Simulation summary

orthorhombic TaNaO<sub>3</sub> in No. 62 by HSE06 hybrid DFT -> calculated least direct gap 4.21 eV, calculated band gap with spin-orbit coupling 4.11 eV; vs observed: band gap = 4.0 eV (perovskite, powder, solid-state synthesis at 850 °C), band gap = 4.0 eV (perovskite, powder, diffuse reflectance)
Al<sub>5</sub>Cu<sub>3</sub>Sr in No. 62 by r2SCAN meta-GGA -> net magnetic moment 0.00 μB/atom
In<sub>4</sub>Au<sub>2</sub>La in No. 62 by r2SCAN meta-GGA -> density 10.03 g/cm³, energy above competing phases -5 meV/atom, cohesive energy 3.47 eV/atom, states at Fermi level 0.30 per eV per atom
BiLa<sub>2</sub>Te in No. 141 by r2SCAN meta-GGA (remark: 100% if the elements aren't told apart) -> share of the equilibrium shape on its main form of face 66 %